Simulation summary

* BAl2AsSb2 in Cm: DFT-PBEsol modulus of rigidity (Hill average) 42.19 GPa, aggregate Young's modulus Y (VRH) 105.8 GPa, isotropic Poisson ratio (VRH) 0.254, Vickers hardness predicted by an empirical model 6.370 GPa, polycrystalline P-wave velocity 5.270 km/s
* InTe (indium monotelluride) in P-6m2: PBE+D3(BJ) modulus of rigidity (Hill average) 13.50 GPa, aggregate Young's modulus Y (VRH) 33.99 GPa, elastic stiffness coefficient c11 50.37 GPa, elastic stiffness coefficient c12 17.96 GPa, elastic stiffness coefficient c13 12.10 GPa
* Ca4Mg7Zn in Amm2: MACE-MPA-0 (machine-learned potential) modulus of rigidity (Hill average) 17.73 GPa, aggregate Young's modulus Y (VRH) 44.71 GPa
* TiCrN in P3m1: PET-OMat-S (machine-learned potential) modulus of rigidity (Hill average) 88.08 GPa, aggregate Young's modulus Y (VRH) 229.4 GPa, elastic stiffness coefficient c11 386.5 GPa, elastic stiffness coefficient c12 83.27 GPa, elastic stiffness coefficient c13 107.2 GPa, elastic stiffness coefficient c33 370.9 GPa
* Ga8Te2Se5S in Pm: MACE-MPA-0+D3(BJ) (machine-learned potential) modulus of rigidity (Hill average) 19.47 GPa, aggregate Young's modulus Y (VRH) 49.05 GPa
* Zn3PbSn2P6 in P-4m2: SevenNet-l3i5 (machine-learned potential) modulus of rigidity (Hill average) 28.10 GPa, aggregate Young's modulus Y (VRH) 72.80 GPa, elastic stiffness coefficient c11 106.1 GPa, elastic stiffness coefficient c12 27.68 GPa, elastic stiffness coefficient c13 46.36 GPa, elastic stiffness coefficient c33 81.53 GPa
* TaIr2NiSi4 in Pm: PET-OMat-S (machine-learned potential) modulus of rigidity (Hill average) 25.50 GPa, aggregate Young's modulus Y (VRH) 72.73 GPa, isotropic Poisson ratio (VRH) 0.426, polycrystalline P-wave velocity 4.302 km/s, polycrystalline shear wave velocity 1.541 km/s, Debye temperature from elastic wave velocities 215.0 K
* Ti2HfCN2 in C2/m: PET-MAD-S 1.6 (machine-learned potential) modulus of rigidity (Hill average) 160.7 GPa, aggregate Young's modulus Y (VRH) 394.5 GPa, max. Γ phonon freq. (computed cell) 663.7 cm^-1, E − E(Imm2 ordering) -6.279 meV/atom
* In3Te2S in I4/mmm: MACE-MPA-0 (machine-learned potential) modulus of rigidity (Hill average) 14.43 GPa, aggregate Young's modulus Y (VRH) 38.24 GPa, elastic stiffness coefficient c11 56.79 GPa, elastic stiffness coefficient c12 33.92 GPa, elastic stiffness coefficient c13 22.11 GPa, elastic stiffness coefficient c33 58.48 GPa
* SnGe7Si2 in R3m: PET-OMat-S (machine-learned potential) modulus of rigidity (Hill average) 39.91 GPa, aggregate Young's modulus Y (VRH) 97.11 GPa, elastic stiffness coefficient c11 114.7 GPa, elastic stiffness coefficient c12 29.60 GPa, elastic stiffness coefficient c13 24.59 GPa, elastic stiffness coefficient c33 127.5 GPa
* HfS2 in P-3m1, on the lattice of HfSe2: PBE+D3(BJ) modulus of rigidity (Hill average) 18.11 GPa, aggregate Young's modulus Y (VRH) 40.69 GPa, elastic stiffness coefficient c11 114.7 GPa, elastic stiffness coefficient c12 13.84 GPa, elastic stiffness coefficient c13 -2.32 GPa
* ZB gallium(III) arsenide: PET-OMat-S (machine-learned potential) modulus of rigidity (Hill average) 38.34 GPa, aggregate Young's modulus Y (VRH) 94.52 GPa, relative energy vs. the wurtzite polymorph -3.94 meV/atom [expt.: shear modulus 46.6 GPa, Young's modulus 118 GPa]
* TiTaRuPt in Pmmm: PET-OMat-S (machine-learned potential) modulus of rigidity (Hill average) 73.85 GPa, aggregate Young's modulus Y (VRH) 199.0 GPa, isotropic Poisson ratio (VRH) 0.347, polycrystalline P-wave velocity 4.775 km/s, polycrystalline shear wave velocity 2.310 km/s, Debye temperature from elastic wave velocities 308.4 K
* rock-salt yttrium mononitride: SevenNet-l3i5 (machine-learned potential) modulus of rigidity (Hill average) 106.0 GPa, aggregate Young's modulus Y (VRH) 258.9 GPa, elastic stiffness coefficient c11 285.4 GPa, elastic stiffness coefficient c12 90.14 GPa, elastic stiffness coefficient c44 111.9 GPa, isotropic Poisson ratio (VRH) 0.222
* GaYN2 in P-6m2: PET-OMat-S (machine-learned potential) modulus of rigidity (Hill average) 44.33 GPa, aggregate Young's modulus Y (VRH) 119.2 GPa, elastic stiffness coefficient c11 171.2 GPa, elastic stiffness coefficient c12 136.8 GPa, elastic stiffness coefficient c13 76.83 GPa, elastic stiffness coefficient c33 222.3 GPa
* wurtzite SiGe in P63mc: MACE-MPA-0 (machine-learned potential) modulus of rigidity (Hill average) 46.44 GPa, aggregate Young's modulus Y (VRH) 116.0 GPa, energy difference ΔE with respect to the Imm2 phase 11.39 meV/atom
* In2GaAl2N5 in Cm: PET-MAD-S 1.6 (machine-learned potential) modulus of rigidity (Hill average) 93.46 GPa, aggregate Young's modulus Y (VRH) 238.3 GPa, isotropic Poisson ratio (VRH) 0.275, Vickers hardness predicted by an empirical model 14.11 GPa, polycrystalline P-wave velocity 7.305 km/s, polycrystalline shear wave velocity 4.071 km/s
* MgSiO3 (magnesium metasilicate) in R3c: MACE-MPA-0 (machine-learned potential) modulus of rigidity (Hill average) 133.8 GPa, aggregate Young's modulus Y (VRH) 332.7 GPa, elastic stiffness coefficient c11 447.0 GPa, elastic stiffness coefficient c12 151.6 GPa, elastic stiffness coefficient c13 99.77 GPa, elastic stiffness coefficient c33 367.5 GPa [expt.: MgSiO3 (perovskite, Pnma): shear modulus 184 GPa (isotropic aggregate value); MgSiO3 (phase not stated): Young's modulus 90 GPa (ceramic)]
* BiInGa2O6 in R3: MACE-MPA-0+D3(BJ) (machine-learned potential) modulus of rigidity (Hill average) 63.89 GPa, aggregate Young's modulus Y (VRH) 167.4 GPa, elastic stiffness coefficient c11 272.1 GPa, elastic stiffness coefficient c12 138.8 GPa, elastic stiffness coefficient c13 82.80 GPa, elastic stiffness coefficient c33 201.2 GPa
* In4AlP5 in R3m: PET-MAD-S 1.6 (machine-learned potential) modulus of rigidity (Hill average) 32.60 GPa, aggregate Young's modulus Y (VRH) 84.22 GPa, elastic stiffness coefficient c11 117.6 GPa, elastic stiffness coefficient c12 46.02 GPa, elastic stiffness coefficient c13 37.39 GPa, elastic stiffness coefficient c33 129.6 GPa
* Li4Au2SiSn in R3m: MACE-MPA-0 (machine-learned potential) modulus of rigidity (Hill average) 31.22 GPa, aggregate Young's modulus Y (VRH) 80.81 GPa, elastic stiffness coefficient c11 125.5 GPa, elastic stiffness coefficient c12 39.01 GPa, elastic stiffness coefficient c13 32.37 GPa, elastic stiffness coefficient c33 131.1 GPa
* B3 titanium monocarbide: GFN1-xTB (tight binding) modulus of rigidity (Hill average) 41.46 GPa, aggregate Young's modulus Y (VRH) 115.7 GPa, elastic stiffness coefficient c11 235.6 GPa, elastic stiffness coefficient c12 157.7 GPa, elastic stiffness coefficient c44 43.22 GPa, isotropic Poisson ratio (VRH) 0.395 [expt.: TiC (Fm-3m): shear modulus 186 GPa (single crystal, 298 K, carbon-deficient, C/Ti 0.91), Young's modulus 448 GPa (bulk value), Poisson's ratio 0.19]
* Pb2HfTiO6 in R3m: DFT-PBEsol (remark: doubtful) modulus of rigidity (Hill average) 50.49 GPa, aggregate Young's modulus Y (VRH) 135.6 GPa
* Mg2HfGeO6 in R3: DFT-PBE modulus of rigidity (Hill average) 79.69 GPa, aggregate Young's modulus Y (VRH) 204.0 GPa, elastic stiffness coefficient c11 284.2 GPa, elastic stiffness coefficient c12 125.4 GPa, elastic stiffness coefficient c13 82.13 GPa
* RuNiSi2 in P2_1: MACE-MPA-0 (machine-learned potential) modulus of rigidity (Hill average) 85.29 GPa, aggregate Young's modulus Y (VRH) 223.9 GPa, isotropic Poisson ratio (VRH) 0.313, polycrystalline P-wave velocity 6.517 km/s, polycrystalline shear wave velocity 3.403 km/s, Debye temperature from elastic wave velocities 492.8 K
* HfTiSSe3 in P3m1, at the lattice parameters of HfZrSSe3: PBE+D3(BJ) modulus of rigidity (Hill average) 20.30 GPa, aggregate Young's modulus Y (VRH) 47.35 GPa, elastic stiffness coefficient c11 93.92 GPa, elastic stiffness coefficient c12 16.40 GPa, elastic stiffness coefficient c13 3.97 GPa, elastic stiffness coefficient c33 23.98 GPa
* SnSi4C5 in R3m: PET-OMAD-S (machine-learned potential) modulus of rigidity (Hill average) 142.4 GPa, aggregate Young's modulus Y (VRH) 342.1 GPa, elastic stiffness coefficient c11 394.3 GPa, elastic stiffness coefficient c12 102.4 GPa, elastic stiffness coefficient c13 64.30 GPa, elastic stiffness coefficient c33 470.7 GPa
* InCuBr3 in P2_1/c: PET-OMat-S (machine-learned potential) modulus of rigidity (Hill average) 4.46 GPa, aggregate Young's modulus Y (VRH) 11.45 GPa, isotropic Poisson ratio (VRH) 0.284, polycrystalline P-wave velocity 1.779 km/s, polycrystalline shear wave velocity 0.977 km/s, Debye temperature from elastic wave velocities 104.7 K
* Ga4SeS3 in Pm: SevenNet-l3i5 (machine-learned potential) modulus of rigidity (Hill average) 13.99 GPa, aggregate Young's modulus Y (VRH) 35.71 GPa, isotropic Poisson ratio (VRH) 0.277, polycrystalline P-wave velocity 3.426 km/s, polycrystalline shear wave velocity 1.904 km/s, Debye temperature from elastic wave velocities 217.6 K
* CdSb2 in Pna2_1: vdW-DF-C09 modulus of rigidity (Hill average) 14.55 GPa, aggregate Young's modulus Y (VRH) 39.22 GPa, isotropic Poisson ratio (VRH) 0.348, polycrystalline P-wave velocity 3.333 km/s, polycrystalline shear wave velocity 1.609 km/s
* WMoCo2 in Cmmm: PET-OMat-S (machine-learned potential) modulus of rigidity (Hill average) 111.4 GPa, aggregate Young's modulus Y (VRH) 291.5 GPa, isotropic Poisson ratio (VRH) 0.309, polycrystalline P-wave velocity 5.640 km/s, polycrystalline shear wave velocity 2.966 km/s, Debye temperature from elastic wave velocities 419.5 K
* GaAlNAs in Pmc2_1: MACE-MPA-0 (machine-learned potential) (remark: doubtful: it relaxed to a cell whose proportions differ from the given one's by over 8%) modulus of rigidity (Hill average) 36.02 GPa, aggregate Young's modulus Y (VRH) 95.07 GPa